Benchmark for C8H20Cl2CoN4O4 (P-1)

Volume: calculated: r2SCAN+rVV10 9.58 Å³/atom | experiment: 10.23 Å³/atom (150 K, diffraction)